Simulation summary

According to r²SCAN, B₅CN (C2, #5) has a cell volume per atom of 7.0 Å^3/atom.

According to r2SCAN+U, manganese tetraborate (MnB₄O₇) (R-3, #148) has a site magnetic moment (max.) of 4.32 μ_B, a magnetic polarization J of 0.00 T and a lowest energy among non-FM spin configurations, referenced to FM of -1 meV per magnetic atom.

According to rev-vdW-DF2, yttrium oxybromide (YOBr) (P4/nmm, #129) has a cell volume per atom of 20.5 Å^3/atom.

According to PBE, LiCa₄B₃N₆ (Im-3m, #229) has a total magnetic moment per atom of 0.00 μB/atom.

According to PBE+U, FeGaF₆ (Imma, #74) has a calculated density of 2.87 g/cm3.

According to PBE, FeZn₁₁Ga₂ (C2/m, #12) has a ΔEf of 0.00 eV/atom.

At the r²SCAN level, Y3Sn (Pm-3m) shows a total magnetic moment per atom of 0.62 μB/atom.

At the r²SCAN level, LaMnSiF (P4/nmm, #129) shows a calculated density of 5.48 g/cm3, an energy relative to the most stable decomposition products of 2 meV/atom, an atomisation energy per atom of 5.09 eV/atom and a Fermi-level density of states of 0.08 per eV per atom.

At the r²SCAN level, inverse perovskite Sr₃PbO shows a cell volume per atom of 27.6 Å^3/atom. In experiments on Sr3PbO (Pm-3m), the volume is 27.32 Å³/atom (diffraction).

At the r²SCAN level, CoNiBe₂ (P4/mmm, #123) shows a K0 of 207 GPa.

According to r2SCAN+U+rVV10, MnGaO₃ (C2/m, #12) has a calculated band gap Eg of 1.17 eV.

According to r²SCAN, Cs2RbScBr6 (Fm-3m) has a calculated Eg^dir of 3.76 eV.

According to r2SCAN+rVV10, LiZr₃Te₆ (R-3, #148) has a cell volume per atom of 28.7 Å^3/atom.

At the r²SCAN level, CeNiIn₂ (Cmcm, #63) shows a site magnetic moment (max.) of 0.98 μ_B and an absolute spin polarisation at the Fermi level of 0.0 %.

At the r2SCAN+U level, SrMnOF4 (P21/m) shows a calculated density of 4.56 g/cm3 and an energy relative to the most stable decomposition products of 77 meV/atom.

At the r²SCAN level, AgIr(SO₄)₂ (C2/m, #12) shows a calculated density of 5.42 g/cm3, an energy relative to the most stable decomposition products of -4 meV/atom and an atomisation energy per atom of 4.30 eV/atom.